First-principles data

r2SCAN+SOC gives Zr2Ir in I4/mcm, #140 a volume per atom of 20.4 Å³ per atom.

GFN1-xTB (tight binding) predicts that AgBrCl in P2_1/m, #11 (+2% uniaxial deformation along [010]) (remark: doubtful: it relaxed to a cell whose proportions differ from the given one's by over 8%) has a volume per atom of 25.8 Å³ per atom.

r2SCAN+D3(BJ)-ATM predicts that WSe2 in P63mc has a volume per atom of 21.0 Å³ per atom. Experimentally, WSe2 (P63/mmc) has a volume of 20.26 Å³/atom (diffraction).

r2SCAN-L gives Ta3Rh in Pm-3n, #223 a volume per atom of 17.2 Å³ per atom.

HISS gives Cu3RhAl4 in Im-3m a volume per atom of 13.0 Å³ per atom.

vdW-DF3-opt1 gives silicon ditelluride (SiTe2) in Ibam, #72 (under biaxial strain of -1.5% in the (001) plane) a volume per atom of 31.9 Å³ per atom.

mBEEF predicts that SrCaMgAsP in Cmc2_1, #36 has a volume per atom of 26.0 Å³ per atom.

LDA predicts that ZnAlSbSe in R3m, #160 has a volume per atom of 25.1 Å³ per atom.

PBEsol predicts that K2NaIrH6 in Fm-3m, #225 (under biaxial strain of +0.8% in the (110) plane) has a volume per atom of 12.9 Å³ per atom.

HISS+SOC predicts that LiCaRuGa3 in R3m (+0.75% biaxial strain in the (0001) plane) has a volume per atom of 17.6 Å³ per atom.

PET-MAD-S 1.6+D3(BJ) (machine-learned potential) predicts that Ga3Al4N7 in R3m, #160 has a volume per atom of 10.7 Å³ per atom.

SOGGA predicts that SrLaIr in P3m1, #156 has a volume per atom of 34.0 Å³ per atom.

MACE-MPA-0 (machine-learned potential) gives Be4Te3O in P-43m, #215 a volume per atom of 17.5 Å³ per atom.

PET-OMat-S (machine-learned potential) gives In5Al2Sb7 in I-4m2, #119 a volume per atom of 34.6 Å³ per atom.

r2SCAN predicts that MgB2GeN4 in I-42m, #121 has a volume per atom of 8.5 Å³ per atom.

PET-OMAD-S (machine-learned potential) gives Hg4SnSe3Te2 in R3m a volume per atom of 25.0 Å³ per atom.